| Formula | Symmetry | Case | Functional | Remark | Result | lab value |
|---|---|---|---|---|---|---|
| ordered InTe0.5Se0.5 | - | atomically thin sheet | PET-OMat-S (machine-learned potential) | without LO-TO splitting | highest optical phonon frequency at Γ 202 cm^-1 | - |
| tetragonal Pt6ZnAl | P4/mmm, #123 | - | WC | - | electronic density of states near the Fermi level (within about 0.2 eV) 0.743 states/eV per atom | - |
| hexagonal ordered W0.5Mo0.5N | P63/mmc, #194 | +1.5% uniaxial strain along [0001], other dimensions held | DFT-r2SCAN | - | electronic density of states near the Fermi level (within about 0.2 eV) 0.350 states/eV per atom | - |
| B2 TiCu | Pm-3m | - | r2SCAN+rVV10 | - | atomic volume 14.3 Å3/atom | TiCu (P4/mmm): volume = 14.08 Å³/atom (diffraction) |